Calculated properties

TaVSi4 (C222)
functional: LDA
volume per atom: 13.2 Å³/atom

ScYAlN3 (P3m1)
functional: LDA
volume per atom: 11.0 Å³/atom

ordered InGa0.5Al0.5S3 (Cm)
functional: PBEsol
volume per atom: 20.8 Å³/atom

PbTe (P63/mmc)
functional: PET-OMat-S (machine-learned potential)
volume per atom: 36.0 Å³/atom
expt.: PbTe (Fm-3m): volume = 29.18 Å³/atom (diffraction)

CdZn2S2Se (P3m1), +1.2% biaxial strain in the (0001) plane
functional: PBEsol
volume per atom: 22.3 Å³/atom

Ni9Sn2Sb (I4/mmm)
functional: SevenNet-l3i5 (machine-learned potential)
volume per atom: 13.0 Å³/atom

Ni2HgSi (P4/mmm), at 4 GPa
functional: PBE
volume per atom: 13.2 Å³/atom

ordered Zr1.5Ti0.5O3Se (Pm)
functional: SevenNet-l3i5 (machine-learned potential)
volume per atom: 15.6 Å³/atom